When monoclinic BiSO3F(010) [P21/m] (film thickness 3.5 Å) is calculated with DFT (PBEsol), the surface energy is 0.33 J/m2.
We ran DFT (PBEsol) on trigonal SrLaZn2Si2(11-20) [P-3m1] (film thickness 6.3 Å) and found that its surface energy is 1.27 J/m2.
When monoclinic Ba2VSeS3 [P21] is calculated with r2SCAN meta-GGA, the density of states within about 0.4 eV of the Fermi level is 0.261 states/eV per atom, the spin polarisation near the Fermi level is 99.29 %, the largest spin moment on one atom is 0.999 μB and the energy of mixing from Ba2VS4 and Ba2VSe4 in the P21/m structure is 10.33 meV/atom.
We ran HSEsol on monoclinic CoNi4Al5(100) [C2/m] (film thickness 11.7 Å) and found that its density of states within about 0.2 eV of the Fermi level is 0.358 states/eV per atom.
We ran DFT (PBEsol) on the (010) surface of NbPd2 [Immm] (7.8 Å film) and found that its density of states within about 0.2 eV of the Fermi level is 0.871 states/eV per atom.
When TlSe-type InGaTe2(100) [I4/mcm] (film thickness 4.1 Å) is calculated with HSE06 hybrid DFT (remark: doubtful: it includes the strain energy of another functional's geometry), the surface energy is 0.19 J/m2.
When rock-salt ScS [Fm-3m] is calculated with MS-B86bl, the density of states within about 0.4 eV of the Fermi level is 0.533 states/eV per atom.
When a (010) film of TaPd6Cu5 (about 12 Å thick ({110} on the underlying tetragonal axes), with Ni for the outermost Cu) is calculated with DFT-LDA, the magnetic moment is 0.04 μB/atom.
When a thin (010)-oriented layer of Hf2ZnSi (~9 Å thick, indexed on the ordered crystal's axes, outermost Zn replaced by Ga) is calculated with HSE06 hybrid DFT, the computed band gap is 0.00 eV.
We ran DFT-LDA on a neutral As vacancy in RbPbAs [P63mc] (24-atom cell, from the pure elements) (remark: doubtful: it includes the strain energy of another functional's geometry) and found that its formation energy is 1.19 eV.
We ran HSE06 hybrid DFT on a neutral Au monovacancy (next to 6 Au, 2 Ga and 6 Mg) in monoclinic Mg5Au6Ga [C2/m] (relative to the pure elements, supercell of 24 atoms) (remark: doubtful: it includes the strain energy of another functional's geometry) and found that its formation energy is 0.81 eV.
We ran AM05 on scheelite-type yttrium orthovanadate(101) (film thickness 13.7 Å) and found that its computed smallest direct gap is 3.095 eV. When bulk YVO4 (zircon, I41/amd) is measured, the band gap is 3.8 eV (single crystal, optical absorption and reflectance).